First-principles data

trigermanium tetranitride (Ge$_{3}$N$_{4}$) [No. 159] by PET-OMat-S (machine-learned potential) → formation energy -0.11 eV/atom; vs experiment: Ge3N4 (phase not stated): formation enthalpy = -68.2 kJ/mol, or -0.101 eV/atom (298 K)
Al$_{4}$ZnNi(100) surface [No. 97], slab thickness = 9.1 Å by PBEsol → electron work function 4.18 eV
ZrSSe [No. 156], two-dimensional crystal, 5-layer slab by HSE06@PBE (remark: doubtful: the k-mesh, or the interpolation on it, may be too coarse) → calculated band gap E$_{g}$ 1.19 eV; vs experiment: bulk ZrSSe (alloy, P-3m1): band gap = 1.32 eV (optical absorption)
NiTiGe$_{2}$(100) surface [No. 31], slab thickness = 7.7 Å by PBE → electron work function 4.11 eV
FeB-type titanium monosilicide(100) surface [No. 62], slab thickness = 12.9 Å by vdW-DF-C09 → electron work function 2.77 eV
Sn3Si5 [P3m1], P substituting for Si (site 4 of 5), 1 in 20 by PBEsol → substitutional energy -0.14 eV
GeSi$_{2}$ [No. 2], substitutional As on the Ge site (next to 1 Ge and 3 Si), 1 out of 8 by GFN1-xTB (tight binding) → calculated maximum gap around the Fermi energy 0.382 eV, calculated gap between the highest occupied and lowest unoccupied levels 0.000 eV
beta-molybdenum digermanide(101) surface [No. 139], slab thickness = 15.5 Å by PBEsol → calculated band gap E$_{g}$ 0.00 eV; vs experiment: bulk MoGe2 (phase not stated): band gap = 0 eV (metallic, no gap)
MoTiN$_{2}$ [No. 187], substitutional Sb on the Mo site, with 11.1% antimony by r²SCAN → D(E) averaged from about 0.4 eV below to about 0.4 eV above E$_{F}$ 0.320 states/eV per atom
GaScO$_{3}$ [No. 148], substitutional Sn on the Sc site, 1 out of 8 by SCAN → net magnetic moment of the simulation cell (spin only) 1 μB, largest single-site spin moment (m$_{max}$) 0.342 μB
CuGdAs$_{2}$(100) surface [No. 129], slab thickness = 3.9 Å by PBE → electron work function 4.30 eV
Ta2Si3C5 [R3m], neutral Si vacancy (site 1 of 3), 40-atom cell by PBEsol → mean radial displacement of the defect's first coordination shell (positive outward) 0.175 Å, displacement d$_{max}$ of the most displaced host atom 0.193 Å
AlVSe4 [P2/m] by PBE+D3(BJ) → magnetic moment 0.06 μB/atom
ordered In$_{0.5}$Al$_{0.5}$As$_{0.5}$Sb$_{0.5}$ [No. 25], neutral Al-site vacancy, calculated in a cell of 32 atoms by HSE06 → net magnetic moment of the simulation cell (spin only) 1 μB, largest single-site spin moment (m$_{max}$) 0.140 μB
gallium monophosphide (GaP) [No. 119], with +2.4% equibiaxial strain applied parallel to (001) by PBEsol → a-axis lattice constant 3.936 Å, c lattice constant 5.317 Å
ZnCd$_{2}$S$_{2}$Se(100) surface [No. 119], slab thickness = 8.1 Å by PBEsol → ionization potential (IP) 5.72 eV